We ran r²SCAN+rVV10 on trigonal Ge<sub>40</sub>Sb<sub>7</sub> (P31m) and found that its density is 5.50 g/cm³, its energy above competing phases is 65 meV/atom, its cohesive energy is 3.81 eV/atom and its states at Fermi level is 0.15 per eV per atom.
We ran HSE06 on cubic AsO<sub>6</sub>ScSr<sub>2</sub> (Fm-3m) and found that its calculated least direct gap is 5.30 eV and its calculated band gap with spin-orbit coupling is 5.22 eV.
We ran HSE06 on monoclinic ordered Mg<sub>0.8</sub>Cd<sub>0.2</sub>O (C2/m) and found that its calculated least direct gap is 4.91 eV.
When tetragonal CdPt<sub>2</sub>Ti (I4/mmm) is calculated with r²SCAN, the volume is 16.0 Å³/atom.
We ran r²SCAN on the (010) face of orthorhombic Co<sub>3</sub>Mn<sub>2</sub>Sb<sub>3</sub>Ta (Imm2) (slab: large) and found that its adsorption energy of O by r2SCAN is -0.82 eV.
When NbMoFeCoSi2 (Pmn21) is calculated with r²SCAN, the magnetic moment is 0.00 μB/atom.
We ran r²SCAN on rhombohedral EuGe<sub>26</sub>SeSi<sub>26</sub> (R3m) and found that its volume is 21.7 Å³/atom.
When the (100) face of tetragonal As<sub>8</sub>GaO<sub>32</sub>Sc<sub>7</sub> (I-42m) is calculated with r²SCAN, the surface energy is 0.94 J/m2.
We ran r²SCAN on orthorhombic As<sub>2</sub>CoRu (Pmn2<sub>1</sub>) and found that its shear modulus is 85 GPa and its Young's modulus is 216 GPa.
When the (01-2) face of triclinic Fe<sub>3</sub>NiZr<sub>2</sub> (P1) is calculated with r²SCAN, the surface energy is 2.28 J/m2.
We ran r²SCAN on hexagonal Al<sub>9</sub>CsIr<sub>2</sub> (P6/mmm) and found that its shear modulus is 48 GPa and its Young's modulus is 121 GPa.
When YbBO3 (R-3c) is calculated with r²SCAN, the calculated band gap is 0.70 eV.
We ran r²SCAN on the (001) face of monoclinic ordered GaSe<sub>0.5</sub>S<sub>0.5</sub> (C2/c) and found that its ionization potential is 5.61 eV.
When trigonal ThTe<sub>2</sub> (thorium ditelluride) (P-3m1) is calculated with G0W0 with spin-orbit coupling, the calculated band gap is 1.89 eV.
When Mn2Rh3AgIn2 (Pmmn) is calculated with r²SCAN, the density is 9.88 g/cm³, the energy above competing phases is 31 meV/atom, the cohesive energy is 4.20 eV/atom and the states at Fermi level is 0.31 per eV per atom.
When the (100) surface of Ni24Pt7AuGe30SiB (P1) (no spin) is calculated with r²SCAN, the surface energy is 1.63 J/m2.
When trigonal Ge<sub>2</sub>Ir<sub>3</sub> (P-3m1) is calculated with r²SCAN, the magnetic moment is 0.00 μB/atom.
When orthorhombic Cd<sub>31</sub>NbSe<sub>8</sub>Te<sub>24</sub> (Cmm2) is calculated with r²SCAN+rVV10 (remark: the magnetic order is undecided), the largest atomic moment is 1.68 μB, the magnetisation is 0.02 T, the size of the spin polarisation at Fermi level is 75 % and the lead of parallel spins over the best other order is 0.0 meV per magnetic atom.
We ran r²SCAN on Pt2ZnAl (P4/mmm) and found that its shear modulus is 82 GPa and its Young's modulus is 218 GPa.
When trigonal Co<sub>4</sub>O<sub>9</sub>Te<sub>2</sub> (P-3) is calculated with r²SCAN+U+rVV10, the volume is 12.0 Å³/atom.
We ran r²SCAN on CaFe2O4-type strontium scandate and found that its shear modulus is 90 GPa and its Young's modulus is 227 GPa.
We ran LDA on TiNb4S9 (P63/mmc) and found that its magnetic moment is 0.00 μB/atom.
When CrSiTe3 (R-3) is calculated with HSE06, the calculated band gap is 0.92 eV. In the lab, it shows a band gap of 0.4 eV (layered rhombohedral R-3, single crystal, 300 K, UV-visible absorption).
We ran r²SCANh on monoclinic ordered Sr<sub>0.5</sub>Ca<sub>0.5</sub>O<sub>2</sub> (C2) and found that its calculated band gap is 4.71 eV.
We ran r²SCAN on triclinic La<sub>17</sub>Se<sub>24</sub> (P1) and found that its formation energy is -2.32 eV/atom.
When the (21-30) face of hexagonal Ba<sub>3</sub>CuSb<sub>2</sub>Sr<sub>3</sub> (P-62m) is calculated with r²SCAN (remark: perhaps lowered by a distortion), the surface energy is 0.47 J/m2.
We ran r²SCAN+rVV10 on triclinic Cd<sub>2</sub>In<sub>8</sub>PbSe<sub>20</sub>Zn<sub>4</sub> (P1) and found that its magnetic moment is 0.00 μB/atom.
We ran r²SCAN on the (11-20) face of hexagonal Al<sub>9</sub>Co<sub>2</sub>La (P6/mmm) (NSP calculation) and found that its work function is 4.14 eV.
When monoclinic Al<sub>2</sub>CuNiTa<sub>2</sub> (C2/m) is calculated with r²SCAN, the spin polarisation of the current, negative for the minority spin is 17 %, the lowest plasma frequency of any direction is 3.17 eV, the highest plasma frequency of any direction is 3.67 eV, the resistivity times mean free path is 15.1 10⁻¹⁶ Ω m², the resistivity times mean free path, along the best axis is 13.3 10⁻¹⁶ Ω m² and the resistivity times mean free path, along the worst axis is 18.4 10⁻¹⁶ Ω m².
We ran PBEsol on tetragonal HfMgPd (P4/nmm) and found that its formation energy is -0.53 eV/atom.
When monoclinic ZnTiN<sub>2</sub> (zinc titanium nitride) (Cc) is calculated with r²SCAN+rVV10, the bulk modulus is 172 GPa.
We ran r²SCAN+U on Y18MnMo5O36 (P-1) and found that its density is 5.31 g/cm³ and its energy above competing phases is 5 meV/atom.